[r2SCAN] hexagonal LaNi₃Sn₂ [P6/mmm, no. 191]: formation energy from the elements = -0.29 eV per atom
[r²SCAN+U+rVV10] InVBr3 [R-3c]: formation energy from the elements = -0.95 eV per atom
[r²SCANh] orthorhombic BaZnOS [Cmcm, no. 63]: formation energy from the elements = -2.08 eV per atom
[r²SCAN+rVV10] CaMnO3 [Pnma]: formation energy from the elements = -2.69 eV per atom [measured: formation enthalpy = -1238 kJ/mol (powder)]
[r²SCAN+U] hollandite-type RbCr₄O₈: formation energy from the elements = -2.18 eV per atom
[PBEsol] monoclinic Dy₂O₃: formation energy from the elements = -3.63 eV per atom [measured: Dy2O3 (Ia-3): formation enthalpy = -1863.1 kJ/mol (298 K)]
[r2SCAN] rhombohedral Zn₂FeTaO₆ [R3, no. 146]: formation energy from the elements = -2.12 eV per atom
[r2SCAN] triclinic FeO(OH) [P1, no. 1]: formation energy from the elements = -1.37 eV per atom [measured: FeO(OH) (α, goethite, Pnma): formation enthalpy = -133.6 kcal/mol]
[r2SCAN] monoclinic ZnBe₃ReN₅ [Cc, no. 9]: formation energy from the elements = -0.63 eV per atom
[r2SCAN] tetragonal AcI₃ [I4/m, no. 87]: formation energy from the elements = -1.82 eV per atom
[r2SCAN] tetragonal Sr₂FeRuO₆ [P4/mmm, no. 123]: formation energy from the elements = -2.18 eV per atom
[r²SCAN+U] orthorhombic Sr₉FeO₁₀ [Pmmm, no. 47]: formation energy from the elements = -2.90 eV per atom